{"formula": "Zn7S5Se2", "sg": "I-4m2", "xc": "PET-OMAD-S+D3(BJ) (machine-learned potential)", "volume [Å³/atom]": 19.5}
{"formula": "GeSiS4", "sg": "P-4m2", "xc": "PBE+D3(BJ)", "incompressibility [GPa]": 33}
{"formula": "BeHgCdTe3", "sg": "P3m1", "case": "-0.75% uniaxial strain along [1-100]", "xc": "RPBE", "theoretical energy band gap [eV]": 0.64}
{"formula": "ZrTiPd2Sn2", "sg": "P-4m2", "case": "at 6 GPa", "xc": "GW (G₀W₀@PBE)", "theoretical lowest direct bandgap [eV]": 0.618}
{"formula": "Ba3Si6N4O9", "sg": "P3", "case": "-1.5% biaxial strain in the (0001) plane", "xc": "PBEsol", "(0001) out-of-plane strain [%]": 1.404}
{"formula": "CaH2GeO4", "sg": "I-42d", "case": "at 6 GPa", "xc": "PBEsol", "theoretical lowest direct bandgap [eV]": 4.431}
{"formula": "Cs2Mn3CoF12", "sg": "R-3m", "xc": "PBE+U", "net spin moment [Bohr magnetons per atom]": 0.56}
{"formula": "Al4ZnMgO8", "sg": "F-43m", "case": "-3% uniaxial strain along [001]", "xc": "PBE0@PBE", "theoretical energy band gap [eV]": 6.95}
{"formula": "Na3LiS4", "sg": "P-6m2", "xc": "PBEsol", "remark": "without LO-TO splitting", "highest-frequency Γ mode without LO–TO splitting [cm⁻¹]": 467}
{"formula": "HfFe2BaO6", "sg": "P4/mmm", "xc": "BLYP", "net spin moment [Bohr magnetons per atom]": 0.51}
{"formula": "Sr4Sb2O", "sg": "I4/mmm", "case": "on the lattice of Sr4As2O", "xc": "MACE-MPA-0 (machine-learned potential)", "GH [GPa]": 34.08, "polycrystalline Young's modulus (Hill) [GPa]": 87.11, "elastic constant C11 [GPa]": 122.0, "elastic constant C12 [GPa]": 37.03, "elastic constant C13 [GPa]": 37.81, "elastic constant C33 [GPa]": 119.6}
{"formula": "Cu5Ni3Pt2", "sg": "C2/m", "case": "-3% uniaxial strain along [100]", "xc": "EAM (force field)", "volume [Å³/atom]": 11.5}
{"formula": "InScO3", "sg": "R32", "xc": "r2SCAN", "lowest optical-branch frequency at the BZ center (negative for an imaginary mode) [cm⁻¹]": 161.8}
{"formula": "Bi2Te3", "sg": "R-3m", "case": "+2% biaxial strain in the (0001) plane", "xc": "GFN1-xTB (tight binding)", "E_strained − E_unstrained [meV/atom]": 3.221, "average in-plane stress (tensile positive) [GPa]": 0.884}
{"formula": "AlGaIn2O6", "sg": "R3", "case": "-1% uniaxial strain along [0001]", "xc": "SevenNet-l3i5 (machine-learned potential)", "volume [Å³/atom]": 11.0}
{"formula": "PtNi2", "sg": "P-3m1", "xc": "MACE-MPA-0 (machine-learned potential)", "formation energy per atom [eV/atom]": 0.01}
{"formula": "lithium monoboride", "sg": "P63/mmc", "case": "+4.5% shear strain between [0001] and [1-100]", "xc": "RPBE", "density of states within about 0.2 eV of the Fermi energy [states/eV per atom]": 0.150, "mean Fermi velocity ⟨vF⟩ [10⁵ m/s]": 5.644, "E_strained − E_unstrained [meV/atom]": 0.593, "τ [GPa]": 0.371}
{"formula": "Cu3Rh", "sg": "Cmme", "case": "at 6 GPa", "xc": "PBEsol", "lattice parameter along the a axis [Å]": 2.645, "b [Å]": 4.300, "lattice parameter c [Å]": 16.83, "calculated density [g/cm^3]": 10.19, "mean nearest-neighbour distance [Å]": 2.451, "d_min(Cu–first shell) [Å]": 2.425}
{"formula": "FePSe3", "sg": "R-3", "case": "at 1.5 GPa", "xc": "PBE+D3(BJ)", "remark": "doubtful", "volume [Å³/atom]": 17.9, "measured": "FePSe3 (R3) at ambient pressure: volume = 22.43 Å³/atom (diffraction)"}
{"formula": "1T-HfSe2", "sg": "P-3m1", "case": "+3% biaxial strain in the (0001) plane, other dimensions held", "xc": "optB88-vdW", "remark": "without LO-TO splitting", "highest-frequency Γ mode without LO–TO splitting [cm⁻¹]": 196}
{"formula": "SnGe2", "sg": "P-6m2", "case": "+2% biaxial strain in the (0001) plane", "xc": "PBE", "lattice parameter along the a axis [Å]": 4.358, "lattice parameter c [Å]": 21.03, "calculated density [g/cm^3]": 5.071, "mean nearest-neighbour distance [Å]": 2.591, "d_min(Ge–first shell) [Å]": 2.512, "longest Ge–neighbour distance in the first coordination sphere [Å]": 2.710}
{"formula": "Ba6SiGeO10", "sg": "I-42m", "case": "+1% biaxial strain in the (110) plane", "xc": "r2SCAN", "volume [Å³/atom]": 17.2}
{"formula": "KBi2", "sg": "Fd-3m", "xc": "LDA", "volume [Å³/atom]": 34.6}
{"formula": "Ge2SbGaTe5", "sg": "P3m1", "case": "+1% biaxial strain in the (0001) plane, other dimensions held", "xc": "rev-vdW-DF2", "density of states within about 0.2 eV of the Fermi energy [states/eV per atom]": 0.296, "E_strained − E_unstrained [meV/atom]": 1.497, "average in-plane stress (tensile positive) [GPa]": 0.955}